CePtSn in P-62m by r2SCAN (remark: the magnetic order is undecided) → net magnetic moment μ 0.4 μB per atom
Ga$_{2}$GeO$_{5}$ in Pnnm, No. 58 by r2SCAN+rVV10 → volume 12 A^3/atom
Ag2MgI4 in Fd-3m by PBE → computed minimum direct band gap 1.68 eV
EuPO$_{3}$ in P312, No. 149 by r2SCAN+rVV10 → net magnetic moment μ 1.4 μB per atom
orthorhombic Cs2ZnBrF3 in Pnma by r2SCAN+rVV10 → E$_{form}$ -2.5 eV atom⁻¹
johachidolite AlCaB$_{3}$O$_{7}$ by G0W0 from r2SCAN → computed smallest vertical QP gap minus fundamental QP gap (G₀W₀ without e–h interaction) 0.00 eV
MnRb$_{4}$Se$_{3}$ in Cc, No. 9 by PBE → crystal density 2.97 g/cm3, energy relative to competing phases 124 meV atom⁻¹, cohesive energy per atom 2.74 eV atom⁻¹
Eu$_{9}$O$_{6}$N$_{2}$Cl$_{2}$ in R-3m, No. 166 by PBE → E$_{form}$ -2.3 eV atom⁻¹
La3Cr2N6 in I4/mmm by r2SCAN → maximum magnetic moment on an individual atom 1.23 μB, μ_0M_s 0.00 T, magnitude of the spin polarisation P at the Fermi energy 0.0 %, ferromagnetic stabilization energy relative to the lowest competing magnetic order -7 meV per magnetic atom
NiMnGe in P4/nmm, No. 129 by r2SCAN+rVV10 → E$_{form}$ -0.3 eV atom⁻¹
CrFeF$_{6}$ in R-3, No. 148, start: r²SCAN by G0W0 from r2SCAN → E$_{g}$ (G0W0/r2SCAN) 3.73 eV, minimum spin-conserving direct band gap (r2SCAN+G0W0) 3.76 eV, exchange splitting of the conduction band minimum from G0W0 on top of r2SCAN 2.32 eV, VBM spin splitting from G0W0 with an r2SCAN starting point 1.65 eV
OsMoTa$_{2}$ in Fm-3m, No. 225 by PBEsol → ρ(300 K) 7 μΩ·cm
TlGeCl$_{3}$ in P6$_{3}$, No. 173 by r2SCAN → crystal density 4.04 g/cm3, cohesive energy per atom 2.99 eV atom⁻¹
Na2Cr2CP2 in I4/mmm by r2SCAN+rVV10 → crystal density 3.38 g/cm3, cohesive energy per atom 3.80 eV atom⁻¹, DOS at the Fermi level 0.501 per eV per atom
Re$_{4}$LiNa$_{3}$O$_{16}$ in P2/m, No. 10 by HSE06 → E$_{form}$ -1.8 eV atom⁻¹
Rh$_{2}$Ti in P6$_{4}$22, No. 181 by PBE → volume 15 A^3/atom
cadmium fluoride in P6$_{3}$/mmc, No. 194 by HSE06 → volume 12 A^3/atom; vs experiment: CdF2 (Fm-3m): volume = 13.03 Å³/atom (diffraction)
Be$_{2}$Cr Laves phase by r2SCAN → crystal density 4.09 g/cm3, cohesive energy per atom 3.96 eV atom⁻¹; vs experiment: density = 4.245 g/cm³ (X-ray density)
PbCs$_{2}$Cl$_{4}$ in I4/mmm, No. 139 by HSE06 → net magnetic moment μ 0.0 μB per atom
ZnLaGe$_{2}$ in Cmcm, No. 63 by r2SCAN → net magnetic moment μ 0.0 μB per atom
AuCs$_{2}$Br in Fm-3m, No. 225 by PBE → volume 42 A^3/atom
MnVB$_{4}$ in P-6m2, No. 187 by r2SCAN → crystal density 5.03 g/cm3, energy relative to competing phases 314 meV atom⁻¹, cohesive energy per atom 5.70 eV atom⁻¹, DOS at the Fermi level 0.35 per eV per atom
RhBiS in P2$_{1}$3, No. 198 by HSE06 → computed band gap 0.9 eV
LiGd2Cu in Fm-3m by PBE → maximum magnetic moment on an individual atom 7.08 μB, μ_0M_s 0.00 T, magnitude of the spin polarisation P at the Fermi energy 0.0 %, ferromagnetic stabilization energy relative to the lowest competing magnetic order -23 meV per magnetic atom
TlPbBiF6 in P-6 by r2SCAN → crystal density 8.62 g/cm3, energy relative to competing phases 15 meV atom⁻¹, cohesive energy per atom 3.82 eV atom⁻¹
manganese antimony nitride in P-4m2, No. 115 by r2SCAN → energy relative to competing phases 30 meV atom⁻¹
BaK$_{2}$SiO$_{4}$ in I4/mcm, No. 140, compare: mixture by LDA against the same mixture → formation energy with respect to competing phases (LDA) 45 meV atom⁻¹
Fe$_{3}$Ni$_{3}$O$_{8}$ in R-3m, No. 166 by r2SCAN → crystal density 5.58 g/cm3, energy relative to competing phases 2 meV atom⁻¹, cohesive energy per atom 5.09 eV atom⁻¹, DOS at the Fermi level 0.30 per eV per atom
SrCaCo2O5 in Pmmm by r2SCAN linear response, Monte Carlo → Néel temperature from linear-response theory 714 K
thallium(I) orthovanadate in Imm2, No. 44, species: O2 by r2SCAN → energy released on O$_{2}$ uptake 1.36 eV per molecule, first-step O$_{2}$ uptake by mass 2.2 %
BiTlF$_{4}$ in P4/mmm, No. 123 by r2SCAN → shear modulus 26 GPa, Young's modulus 68 GPa
NiZrO3 in P21/c, no spin by PBE → volume 11 A^3/atom